Simulation summary

| compound | symmetry | system | theory | remark | calculated band gap Eg [eV] | measured |
|---|---|---|---|---|---|---|
| As2BeMgP2Sn2 | P1 | biaxial ε∥ = +1%, (001) plane | HSE06 | - | 1.5 | - |
| InAl2Sb3 | I-4m2 | - | TPSS | - | 0.9 | - |
| CdO6Sr2Te | Fm-3m | at the lattice parameters of Ba2CdTeO6 | r2SCAN0 | - | 4.0 | unstrained CdO6Sr2Te (P21/c): band gap 3.8 eV (powder, diffuse reflectance) |
| silver aluminum diselenide (AgAlSe2) | R-3m | - | r2SCAN | - | 1.4 | AgAlSe2 (I-42d): band gap 2.55 eV |
| ordered In0.8Al0.2P0.2As0.8 | Imm2 | - | PBEsol | - | 0.2 | - |
| RbCuAg2TeSe | Cm | - | HSE06 | - | 2.5 | - |
| C3GeSi4 | P-43m | biaxial ε∥ = -1.6%, (001) plane | optB88-vdW | - | 0.0 | - |
| powellite (calcium molybdenum oxide) | - | - | WC | - | 3.4 | band gap 3.79 eV (tetragonal scheelite, powder, UV-vis diffuse reflectance) |
| Lu3O7Ta | C2221 | at the lattice parameters of La3TaO7 | HSE06 | - | 5.1 | - |
| AsLaSSr | R3m | [11-20]–[0001] shear strain: +3.6% | M06-SX | - | 1.3 | - |
| Cd3ZnS4 | P3m1 | - | evGW0@r2SCAN | - | 2.4 | - |
| ordered InP0.4As0.6 | I-4m2 | - | optB86b-vdW | - | 0.0 | InP0.4As0.6 (alloy, F-43m): band gap 0.79 eV (film, 77 K, photoluminescence) |
| BAlAs2 | Pmm2 | +3% biaxial strain in the (001) plane, other dimensions held | DD-RSH-CAM | - | 1.0 | - |
| Li3SeO4F | P-43m | - | r2SCAN | - | 4.8 | - |
| CoI6Sn2 | C2/m | - | r2SCAN+rVV10 | - | 0.3 | - |
| Ba2NBr | R-3m | - | optB88-vdW | - | 1.1 | - |
| stannous oxide (SnO) | Pmn21 | biaxial ε∥ = +2%, (001) plane | HSE06 | - | 2.2 | unstrained SnO (P4/nmm): band gap 0.7 eV |
| AlBPSb | P3m1 | - | SCAN0 | - | 2.0 | - |
| Cs2Bi2O5 | P1 | -0.75% uniaxial strain along [100] | evGW0@r2SCAN | - | 3.2 | - |
| BaVNiP2 | I-4m2 | - | optB88-vdW | - | 0.0 | - |
| magnesium dicarbide (MgC2) | P42/mnm | biaxial ε∥ = +0.8%, (110) plane | HSE06 | - | 3.8 | - |
| AgAu2GeSr | Imm2 | - | HSE06 | - | 0.0 | - |
| Ba4SeTe3 | Cmmm | - | HSE06 | - | 2.4 | - |
| AuZn2Zr | F-43m | - | r2SCAN | - | 0.0 | - |
| AlCu4Mo | Cmmm | - | HSE06 | - | 0.0 | - |
| BiLi2O6Ta | R3 | biaxial ε∥ = +1.5%, (0001) plane | HSE06 | - | 3.0 | - |
| AsCuSeSn | R3m | at the lattice parameters of CuGeAsSe | HSE06 | doubtful | 0.4 | - |
| S4Te3Zn7 | R3m | - | HSE06 | - | 1.1 | - |
| Rb2AuCuSe2 | C2/m | +2% uniaxial strain along [001], other dimensions held | TASK | - | 2.4 | - |
| Al2PtRu | Fm-3m | - | HSE06 | - | 0.0 | - |
| Br3Cs5FH | Cm | - | RS-DDH | - | 5.7 | - |
| Al2BaRh | R-3m | - | r2SCAN | - | 0.0 | - |